{"compound": "orthorhombic Hg3SnS3Te", "space_group": "Pmm2", "method": "DFT (PBE)", "density of states within about 0.2 eV of the Fermi level [states/eV per atom]": 0.246}
{"compound": "rhombohedral Mn4PdPt", "space_group": "R-3m", "method": "RPBE", "remark": "not the ground state", "density of states within about 0.2 eV of the Fermi level [states/eV per atom]": 0.802, "spin polarisation near the Fermi level [%]": -59.53, "largest spin moment on one atom [μB]": 3.938}
{"compound": "trigonal FeMnTe2", "space_group": "P-3m1", "system": "+1% isotropic strain within the (0001) plane", "method": "DFT (PBE)", "density of states within about 0.2 eV of the Fermi level [states/eV per atom]": 0.554, "spin polarisation near the Fermi level [%]": 17.75, "largest spin moment on one atom [μB]": 3.341}
{"compound": "Be", "space_group": "P63/mmc", "method": "r2SCAN+rVV10", "density of states within about 0.2 eV of the Fermi level [states/eV per atom]": 0.055}
{"compound": "monoclinic ordered NiSi0.25Ge0.75", "space_group": "Pm", "system": "+3% isotropic strain within the (010) plane", "method": "r2SCAN meta-GGA", "density of states within about 0.2 eV of the Fermi level [states/eV per atom]": 0.334}
{"compound": "cubic TaGe", "space_group": "F-43m", "method": "PW91", "density of states within about 0.2 eV of the Fermi level [states/eV per atom]": 0.845, "mean Fermi velocity [10⁵ m/s]": 3.733}
{"compound": "hexagonal NbCuNa2O4", "space_group": "P-6m2", "method": "DFT (PBE)", "density of states within about 0.2 eV of the Fermi level [states/eV per atom]": 0.203}
{"compound": "B2 RuTi", "method": "optB88-vdW", "density of states within about 0.2 eV of the Fermi level [states/eV per atom]": 0.282, "mean Fermi velocity [10⁵ m/s]": 6.422, "shear modulus (Hill average) [GPa]": 106.4, "Young's modulus (Hill average) [GPa]": 275.0, "elastic constant C11 [GPa]": 418.6, "elastic constant C12 [GPa]": 121.4}
{"compound": "tetragonal BiInOTe", "space_group": "P4/nmm", "method": "PBE+D4", "density of states within about 0.2 eV of the Fermi level [states/eV per atom]": 0.432}
{"compound": "tetragonal FeMn", "space_group": "P4/mmm", "method": "DFT (PBE)", "remark": "doubtful", "density of states within about 0.2 eV of the Fermi level [states/eV per atom]": 1.553, "mean Fermi velocity [10⁵ m/s]": 3.142}
{"compound": "trigonal AlBNSb", "space_group": "P3m1", "method": "rev-vdW-DF2", "density of states within about 0.2 eV of the Fermi level [states/eV per atom]": 0.260}
{"compound": "rhombohedral NiCo4Fe5", "space_group": "R-3m", "system": "+2.25% isotropic strain within the (0001) plane", "method": "DFT (PBEsol)", "remark": "doubtful: the average over energy may be far from the value at the Fermi level itself, and can even change the other way", "density of states within about 0.2 eV of the Fermi level [states/eV per atom]": 1.022, "spin polarisation near the Fermi level [%]": -70.74}
{"compound": "orthorhombic InSbSeTe2", "space_group": "Imm2", "method": "DFT (PBE)", "density of states within about 0.2 eV of the Fermi level [states/eV per atom]": 0.414}
{"compound": "hexagonal Ga2Y", "space_group": "P6/mmm", "method": "DFT (PBE)", "density of states within about 0.2 eV of the Fermi level [states/eV per atom]": 0.440, "mean Fermi velocity [10⁵ m/s]": 6.258, "shear modulus (Hill average) [GPa]": 50.25, "Young's modulus (Hill average) [GPa]": 122.4, "elastic constant C11 [GPa]": 168.1, "elastic constant C12 [GPa]": 50.25}
{"compound": "rhombohedral TiYO3", "space_group": "R-3c", "expt.": "TiYO3 (Pnma): ordered moment 0.753 μB (for Ti, the component along the 7.6 Å axis, at 2 K, by neutron diffraction, on a powder)", "method": "DFT (PBE)", "density of states within about 0.2 eV of the Fermi level [states/eV per atom]": 0.338, "spin polarisation near the Fermi level [%]": 86.17, "largest spin moment on one atom [μB]": 0.963}
{"compound": "MnP-type PdGe", "space_group": "Pnma", "system": "-1% isotropic strain within the (010) plane", "method": "DFT (PBE)", "density of states within about 0.2 eV of the Fermi level [states/eV per atom]": 0.278}
{"compound": "orthorhombic SnHfS4", "space_group": "Cmmm", "system": "-0.75% isotropic strain within the (001) plane", "method": "DFT (PBEsol)", "density of states within about 0.2 eV of the Fermi level [states/eV per atom]": 0.079, "energy relative to the unstrained cell [meV/atom]": 1.112, "mean in-plane stress, positive in tension [GPa]": -0.967}
{"compound": "orthorhombic MoW2Nb", "space_group": "Pmmm", "system": "[100], [001] shear strain component = +1.12%", "method": "DFT (PBE)", "density of states within about 0.2 eV of the Fermi level [states/eV per atom]": 0.413, "mean Fermi velocity [10⁵ m/s]": 7.711}
{"compound": "trigonal MoTiN2", "space_group": "P-3m1", "system": "at a pressure of 15 GPa", "method": "DFT (PBE)", "density of states within about 0.2 eV of the Fermi level [states/eV per atom]": 0.247}
{"compound": "Pb4C3Ge", "space_group": "Amm2", "system": "-3% biaxial strain in the (010) plane, other dimensions held", "method": "DFT (PBEsol)", "density of states within about 0.2 eV of the Fermi level [states/eV per atom]": 0.178, "energy relative to the unstrained cell [meV/atom]": 21.99, "mean in-plane stress, positive in tension [GPa]": -5.643}
{"compound": "cubic Bi3La", "space_group": "Pm-3m", "method": "PBE+D3", "remark": "doubtful", "density of states within about 0.2 eV of the Fermi level [states/eV per atom]": 0.595, "mean Fermi velocity [10⁵ m/s]": 7.270}
{"compound": "hexagonal WVC2", "space_group": "P-6m2", "method": "rSCAN", "density of states within about 0.2 eV of the Fermi level [states/eV per atom]": 0.508, "mean Fermi velocity [10⁵ m/s]": 4.779}
{"compound": "α-Sn", "space_group": "Fd-3m", "expt.": "C11 69 GPa (cubic, single crystal), C12 29.3 GPa (inelastic neutron scattering), C44 36.2 GPa (gray tin); Sn (I41/amd): shear modulus 20.8 GPa; Sn (β, I41/amd): Young's modulus 49.9 GPa (293 K)", "method": "DFT (PBE)", "density of states within about 0.2 eV of the Fermi level [states/eV per atom]": 0.077, "shear modulus (Hill average) [GPa]": 21.10, "Young's modulus (Hill average) [GPa]": 53.11, "elastic constant C11 [GPa]": 56.44, "elastic constant C12 [GPa]": 26.81, "elastic constant C44 [GPa]": 26.74}
{"compound": "Y2CuO4", "space_group": "I4/mmm", "system": "at 6 GPa", "method": "DFT (PBEsol)", "remark": "doubtful", "density of states within about 0.2 eV of the Fermi level [states/eV per atom]": 0.095}